Computed values

HSE run on monoclinic Pb2GeF8 (#12) finished: computed least direct gap = 6.23 eV
r²SCAN run on orthorhombic BeHCl (#19) finished: computed least direct gap = 6.72 eV
HSE run on monoclinic Be4IBrF6 (#5) finished: computed least direct gap = 5.93 eV
HSE run on PbUO2F4 (C2/m) finished: computed least direct gap = 4.13 eV
HSE run on monoclinic AlSeCl (#11) finished: computed least direct gap = 4.20 eV
r²SCAN run on rhombohedral Rh2S3 (#148) finished: computed least direct gap = 0.28 eV; vs measured: Rh2S3 (orthorhombic, Pbcn): band gap 0.8 eV (thermal gap)
r2SCAN+rVV10 run on monoclinic TlInS2 (#15) finished: computed least direct gap = 1.78 eV; vs measured: smallest direct gap 2.28 eV (monoclinic layered, 300 K, optical measurements)
r2SCAN+rVV10 run on Sc2Zr2OSe6 (C2/m) finished: computed least direct gap = 1.22 eV
HSE run on triclinic YP8I3 (#2) finished: computed least direct gap = 0.72 eV, computed band gap with spin-orbit coupling = 0.70 eV
HSE run on tetragonal ThNI (#129) finished: computed least direct gap = 3.68 eV, computed band gap with spin-orbit coupling = 3.39 eV
HSE run on rhombohedral ZnSb2O3Cl2 (#155) finished: computed least direct gap = 4.64 eV, computed band gap with spin-orbit coupling = 4.27 eV
HSE run on tetragonal BaPb2BrF5 (#123) finished: computed least direct gap = 4.02 eV
HSE run on Ca3AsCl3 (Pm-3m) finished: computed least direct gap = 2.73 eV
HSE06+D3 run on tetragonal PbBrF (#129) finished: computed least direct gap = 3.54 eV, density = 7.86 g/cm³, energy above competing phases = -39 meV/atom
BEEF-vdW run on Ba2(O2)F2 (C2/m) finished: computed least direct gap = 3.23 eV
HSE run on orthorhombic Cu3NbSe2S2 (#35) finished: computed least direct gap = 2.80 eV
r²SCAN run on orthorhombic Li2RuONCl5 (#31) finished: computed least direct gap = 2.34 eV
HSE run on BaHo2O4 (Pnma) (remark: 4f levels left out) finished: computed least direct gap = 4.77 eV
r2SCAN+rVV10 run on triclinic TlSeCl (#1) finished: computed least direct gap = 2.08 eV
HSE run on cubic CsBaP (#216) finished: computed least direct gap = 1.66 eV
HSE run on trigonal Tm2PtO2Se2Cl2 (#164) (remark: 4f levels left out) finished: computed least direct gap = 2.23 eV
HSE run on monoclinic As4Se4 (#14) finished: computed least direct gap = 2.15 eV
HSE run on MgThN2 (R-3m) finished: computed least direct gap = 3.19 eV
HSE run on monoclinic Hg2OCl (#12) finished: computed least direct gap = 2.86 eV
HSE run on tetragonal CuInGe2P4 (#82) finished: computed least direct gap = 1.61 eV
HSE run on CdZnTe2 (R3m) finished: computed least direct gap = 1.69 eV
r²SCAN run on rhombohedral SrHgO2 (#166) finished: computed least direct gap = 3.30 eV
HSE run on triclinic ordered K0.75Na1.25TiO3 (#1) finished: computed least direct gap = 5.50 eV
HSE run on Li10Zr6S17 (C2/m) finished: computed least direct gap = 1.94 eV
HSE run on orthorhombic Rb2SrBeI6 (#62) finished: computed least direct gap = 4.77 eV
HSE run on orthorhombic ordered Ba0.5Sr0.5NpN3 (#23) finished: computed least direct gap = 1.43 eV
HSE run on monoclinic KGe5As5P2 (#12) finished: computed least direct gap = 1.31 eV